Simulation summary

tetragonal TaSe₄ (space group P4/mcc, #124) by hybrid DFT (HSE06) -> theoretical E_gap 0.00 eV
NiAs-type MoN by hybrid DFT (HSE06) -> theoretical E_gap 0.00 eV [experiment: MoN (P63mc): band gap 0 eV (a metal, no gap)]
tetragonal YbFr₂Br₄ (space group I4/mmm, #139) by r²SCAN+rVV10 -> theoretical E_gap 0.41 eV
RbNa2Np3S8 (space group Cm) by r²SCAN+rVV10 -> theoretical E_gap 0.62 eV
tetragonal CaSr₂GeO (space group P4/mmm, #123) by hybrid DFT (HSE06) -> theoretical E_gap 0.00 eV
orthorhombic Sn₂PO₄Cl (space group Ama2, #40) by hybrid DFT (HSE06) -> theoretical E_gap 3.51 eV
orthorhombic SnB₂S₄ (space group Cccm, #66) by hybrid DFT (HSE06) -> theoretical E_gap 2.37 eV
monoclinic UGaCl₅ (space group C2/c, #15) by hybrid DFT (HSE06) -> theoretical E_gap 2.95 eV
orthorhombic Ce₃CmV₄O₁₆ (space group C222, #21) by r²SCAN+U -> theoretical E_gap 0.35 eV
La5Si3N9 (space group Cmce) by DFT (r2SCAN) -> theoretical E_gap 2.29 eV
monoclinic V₄CrCuO₁₂ (space group C2, #5) by hybrid DFT (HSE06) -> theoretical E_gap 1.41 eV
tetragonal Mg₃PN (space group P4/mbm, #127) by hybrid DFT (HSE06) -> theoretical E_gap 2.28 eV